First-principles data

With DFT (PBEsol), we obtain for tetragonal InRu2Y3 (P4/mmm, tetragonal) (+1% uniaxial strain parallel to [100]) an average volume per atom of 21.3 A^3/atom.
Calculations on trigonal ZnMg2Li9O3 (P-3m1, trigonal) with MACE-MPA-0 (machine-learned potential) yield an average volume per atom of 13.3 A^3/atom.
With DFT (PBEsol), we obtain for orthorhombic NbInBr5 (Imma, orthorhombic) an average volume per atom of 36.7 A^3/atom.
With hybrid DFT (HSE06), we obtain for ZrMnRhGe (F-43m) an average volume per atom of 14.6 A^3/atom.
Calculations on rhombohedral GaIn6N7 (R3, rhombohedral) (+2.4% uniaxial strain parallel to [1-100]) with GFN1-xTB (tight binding) yield an average volume per atom of 16.8 A^3/atom.
With DFT (PBEsol), we obtain for orthorhombic Sc2K2O2TeS (Pmm2, orthorhombic) an average volume per atom of 25.3 A^3/atom.
Calculations on tetragonal AgSr5 (P4/mmm, tetragonal) with DFT (LDA) yield an average volume per atom of 39.0 A^3/atom.
With r2SCAN+rVV10, we obtain for orthorhombic AlRu6Ti5 (Immm, orthorhombic) an average volume per atom of 14.1 A^3/atom.
Experimentally, C14H14N4O4 (P-1) has a volume of 9.93 Å³/atom (298 K, diffraction). Calculations on triclinic C14H14N4O4 (P-1, triclinic) with r2SCAN+D3(BJ) yield an average volume per atom of 9.1 A^3/atom.
With hybrid DFT (HSE06), we obtain for tetragonal Ir2FeNb (P4/mmm, tetragonal) (remark: doubtful) an average volume per atom of 14.6 A^3/atom.
Calculations on monoclinic Al5NiMoTi (P2, monoclinic) with DFT (PBEsol) yield an average volume per atom of 14.5 A^3/atom.
Calculations on triclinic C4H8N3O4As (P1, triclinic) with HSE06+D3 yield an average volume per atom of 9.8 A^3/atom.
Calculations on trigonal Ti2TaSiC4 (P3m1, trigonal) (-3% biaxial strain parallel to (10-10)) with HISS yield an average volume per atom of 12.0 A^3/atom.
Calculations on tetragonal Ag2Mg3P2Se (P4/mmm, tetragonal) with DFT (r2SCAN) yield an average volume per atom of 18.6 A^3/atom.
Calculations on monoclinic PdNi2 (P2/m, monoclinic) with MACE-MPA-0 (machine-learned potential) yield an average volume per atom of 12.5 A^3/atom.
Calculations on tetragonal Al2NaKGe2 (P4mm, tetragonal) (pressurized to 6 GPa) with rev-vdW-DF2 yield an average volume per atom of 20.8 A^3/atom.
With DFT (PBEsol), we obtain for AgCu2Sn4 (R-3m) an average volume per atom of 20.8 A^3/atom.
Calculations on Al4PAsSb2 (I-42m) with DFT (PBEsol) yield an average volume per atom of 25.2 A^3/atom.
Calculations on tetragonal MoTa3O8 (I4/mmm, tetragonal) with HISS yield an average volume per atom of 10.1 A^3/atom.
With hybrid DFT (HSE06), we obtain for tetragonal CsIF (I4/mmm, tetragonal) an average volume per atom of 35.1 A^3/atom.
With r2SCAN+D3(BJ), we obtain for orthorhombic Ru4Zr2TaGe2Si2 (Immm, orthorhombic) an average volume per atom of 15.5 A^3/atom.
With hybrid DFT (HSE06), we obtain for orthorhombic Mn3NP (Cmcm, orthorhombic) (ferromagnetic) (remark: doubtful) an average volume per atom of 14.1 A^3/atom.
With DFT (r2SCAN), we obtain for hexagonal SnNb3S6 (P6_322, hexagonal) an average volume per atom of 21.3 A^3/atom.
Calculations on CsAgF6 (R-3) with PET-MAD-S 1.6 (machine-learned potential) yield an average volume per atom of 17.2 A^3/atom.